DFT-PBEsol gives IrSTe [Cm] a mean atomic volume of 20.1 Å^3/atom.
DFT-r2SCAN gives Ba3Zr2TiO9 [P4/mmm] (uniaxial strain ε = +0.5% along [110]) a mean atomic volume of 14.3 Å^3/atom.
DFT-PBE predicts that Li (lithium) [Fm-3m] has a mean atomic volume of 20.3 Å^3/atom. In experiments on it, the volume is 21.35 Å³/atom (diffraction).
DFT-PBEsol predicts that HgZnPI [Pmm2] (-1% (001) biaxial strain) has a mean atomic volume of 27.8 Å^3/atom.
DFT-r2SCAN predicts that ZnInAlO4 [Imma] (uniaxial strain ε = -4.5% along [010]) has a mean atomic volume of 10.8 Å^3/atom.
PET-OMAD-S (machine-learned potential) predicts that Ti2N (dititanium nitride) [R-3m] has a mean atomic volume of 12.1 Å^3/atom. Experiment gives Ti2N (I41/amd) a volume of 12.58 Å³/atom (diffraction).
DFT-PBE gives Hf3Si3N8 [Pm] a mean atomic volume of 13.5 Å^3/atom.
DFT-PBEsol predicts that Ca3BaO [Pm-3m] has a mean atomic volume of 29.2 Å^3/atom.
DFT-PBE predicts that GaIn2BP4 [Pm] has a mean atomic volume of 21.0 Å^3/atom.
EAM (force field) predicts that Ni2Cu3 [C2/m] has a mean atomic volume of 11.6 Å^3/atom.
DFT-PBEsol gives RbAlPBr [Cc] a mean atomic volume of 31.2 Å^3/atom.
DFT-PBE predicts that CaSmCo3As2 [Pmma] has a mean atomic volume of 17.5 Å^3/atom.
DFT-PBE gives ZrMoSi4 [Cmme] a mean atomic volume of 15.1 Å^3/atom.
DFT-PBE gives ZnSc2PbO6 [P-6m2] a mean atomic volume of 13.0 Å^3/atom.
DFT-PBEsol predicts that Ba2In2O5 (barium indate) [Ima2] (uniaxial strain ε = +1% along [100]) has a mean atomic volume of 16.8 Å^3/atom. In experiments on unstrained Ba2In2O5 (Ima2), the volume is 16.97 Å³/atom (diffraction).
PBEsol+U gives LuTiAl2O6 [P4/mmm] a mean atomic volume of 9.5 Å^3/atom.